| crystal | space group | theory | volume at 300 K with vibrations by r2SCAN [Å³ per atom] | observed |
|---|---|---|---|---|
| orthorhombic CsPbCl3 | Pnma | r2SCAN+rVV10, at 300 K with vibrations | 35.50 | CsPbCl3 (Pm-3m): volume = 35.22 Å³/atom (diffraction) |
| NaCaC2N | Cm | r2SCAN, at 300 K with vibrations | 13.89 | - |
| rhombohedral RuOsIr2 | R-3 | r2SCAN, at 300 K with vibrations | 14.06 | - |
| rhombohedral CuMgScS3 | R3m | r2SCAN+rVV10, at 300 K with vibrations | 18.27 | - |
| monoclinic Mn2O2(SeO4) | C2 | r2SCAN, at 300 K with vibrations | 11.65 | - |
| orthorhombic Sr(OH)2 | Pnma | r2SCAN+rVV10, at 300 K with vibrations | 11.67 | - |
| LiAuF6 | R-3 | r2SCAN, at 300 K with vibrations | 12.75 | - |
| orthorhombic LuO(OH) | Pmn2_1 | r2SCAN+D4, at 300 K with vibrations | 10.84 | - |
| ceria (CeO2) | - | r2SCAN, at 300 K with vibrations | 13.57 | volume = 13.19 Å³/atom (295 K, diffraction) |
| γ′-Fe3PtN | - | r2SCAN+rVV10, at 300 K with vibrations | 11.45 | - |
| orthorhombic HfP2 | Pnma | r2SCAN+rVV10, at 300 K with vibrations | 16.42 | - |
| hexagonal Y2ScB4N | P6_3/mmc | r2SCAN, at 300 K with vibrations | 12.07 | - |